Calculated properties

Formula & Symmetry & System & Method & Remark & Result & experiment \\
\hline
YScAl2N4 & Cmmm & - & DFT (PBEsol) & doubtful: it includes the strain energy of another functional's geometry & enthalpy of mixing ΔH$_{mix}$ from the Cmmm end members YSc$_{3}$N$_{4}$ and YAl$_{3}$N$_{4}$ 159.4 meV atom⁻¹ & - \\
trigonal HfTe$_{2}$ & P$\bar{3}$m1 & neutral Hf-site vacancy, 27-site supercell & PBE+D3(BJ) & - & mean density of states in a window of roughly ±0.4 eV centred on E$_{F}$ 0.388 states/eV per atom & - \\
monoclinic ordered GeS$_{0.2}$Te$_{0.8}$ (010) surface & Cm & d$_{slab}$ = 4.1 Å & DFT (PBE) & - & electron affinity 3.95 eV & - \\
monoclinic VMo$_{2}$GeSi$_{5}$ (010) surface & Cm & d$_{slab}$ = 9.0 Å & r2SCAN meta-GGA & - & total magnetic moment per atom 0.09 Bohr magnetons per atom & - \\
GaSb (110) surface & - & d$_{slab}$ = 17.6 Å & PBE+rVV10L & doubtful: it includes the strain energy of another functional's geometry & E$_{surf}$ 0.58 J m-2 & - \\
CuAu-ordered InGaP2 & P-4m2 & - & revPBE & - & calculated widest gap in the density of states around E$_{F}$ 1.244 eV; calculated HOMO-LUMO energy gap ΔE$_{HL}$ 1.244 eV & Ga0.5In0.5P (alloy, F-43m): band gap = 1.9 eV (298 K, direct, random alloy (disordered Ga/In)) \\
YScInN3 & Imm2 & (010) surface, 9.5 Å film & HSE06 hybrid DFT & - & ionization potential 4.33 eV & - \\
monoclinic Sn$_{3}$GeSi$_{2}$N$_{8}$ & Pm & Ga on the Sn site (site 3 of 3), substituted fraction x = 1/6 & DFT-LDA & - & calculated widest gap in the density of states around E$_{F}$ 1.687 eV; calculated HOMO-LUMO energy gap ΔE$_{HL}$ 0.000 eV & - \\
rhombohedral Al$_{2}$NP (10$\bar{1}$0) surface & R$\bar{3}$m & d$_{slab}$ = 5.5 Å & PBE+D3(BJ) & doubtful: the k-mesh, or the interpolation on it, may be too coarse & mean density of states in a window of roughly ±0.2 eV centred on E$_{F}$ 0.262 states/eV per atom & - \\
TiSn$_{2}$S$_{6}$ & - & 2D sheet & SCAN & - & ionization potential 6.79 eV & - \\
marcasite-type OsSb$_{2}$ & - & - & DFT-LDA & - & E$_{f}$ 0.09 eV atom⁻¹ & formation enthalpy = -22.2 kJ/mol (powder, high-temperature direct synthesis calorimetry) \\
rhombohedral CdCl$_{2}$ & R$\bar{3}$m & 2D sheet, 1L & PET-MAD-S 1.6+D3(BJ) (machine-learned potential) & - & E$_{f}$ -1.37 eV atom⁻¹ & - \\
monoclinic ordered Mg$_{0.375}$Zn$_{0.625}$O & Cm & neutral antisite Mg on the Zn sublattice (site 2 of 4), 32-site supercell, all Δμ = 0 relative to the elemental phases & DFT (PBE) & - & E$_{f}$ -2.40 eV & - \\
TaMo3S4Se4 & P3m1 & As substituting for Se (site 2 of 4), 8.33% As & GFN1-xTB (tight binding) & doubtful: it relaxed to a cell whose proportions differ from the given one's by over 8% & mean density of states in a window of roughly ±0.4 eV centred on E$_{F}$ 0.380 states/eV per atom & - \\
orthorhombic GaAlAsSb & Pmm2 & Te on the Sb site, 1-in-8 doping, with -3% equibiaxial strain parallel to (001), a {001} plane of the underlying tetragonal lattice & DFT (PBE) & - & lattice parameter a 4.103 angstrom; unit cell dimension b 4.110 angstrom; cell parameter along the c axis 6.194 angstrom; average bond length at the dopant site (4 nearest neighbors) 2.726 angstrom; ΔV$_{atom}$/V$_{atom}$ 0.813 % & - \\
skutterudite FeSb$_{3}$ & - & Ag on the Fe site, substituted fraction x = 1/8 & DFT-LDA & - & maximum atom-resolved spin moment 0.790 μB & - \\
rhombohedral AgHF$_{2}$ & R$\bar{3}$m & - & vdW-DF2 & - & mean atomic volume 15.3 Å3/atom & - \\
InGaO$_{3}$ II (10$\bar{1}$0) surface & - & d$_{slab}$ = 5.7 Å & DFT (PBEsol) & - & electron affinity 5.12 eV & - \\
Nowotny–Juza LiZnP & - & - & DFT (PBE) & - & shear modulus (VRH average) 51.11 GPa; VRH Young's modulus 121.0 GPa; c$_{11}$ 125.8 GPa; c$_{12}$ 32.96 GPa; c$_{44}$ 54.52 GPa; isotropic Poisson ratio (VRH) 0.184 & - \\
rhombohedral YLuAsBi & R3m & - & PET-OMAD-S (machine-learned potential) & - & shear modulus (VRH average) 28.18 GPa; VRH Young's modulus 73.25 GPa; c$_{11}$ 91.40 GPa; c$_{12}$ 36.57 GPa; c$_{13}$ 51.24 GPa; c$_{33}$ 88.62 GPa & - \\
ilmenite-type ZnTiO$_{3}$ (0001) surface & - & d$_{slab}$ = 13.8 Å & DFT-LDA & - & ionization potential 6.63 eV & - \\
Sb$_{2}$OS$_{2}$ & - & 2D sheet & PBEsol+D3(BJ) & - & ionization potential 5.40 eV & - \\
orthorhombic CrCS & Pmn2$_{1}$ & neutral C-site vacancy, 24-site supercell & r2SCAN meta-GGA & - & mean density of states in a window of roughly ±0.4 eV centred on E$_{F}$ 0.614 states/eV per atom & - \\
orthorhombic CaZnF$_{4}$ & Cmmm & Ag on the Ca site, substituted fraction x = 1/4 & DFT (PBEsol) & - & net spin magnetisation per cell 1 μB; maximum atom-resolved spin moment 0.540 μB & - \\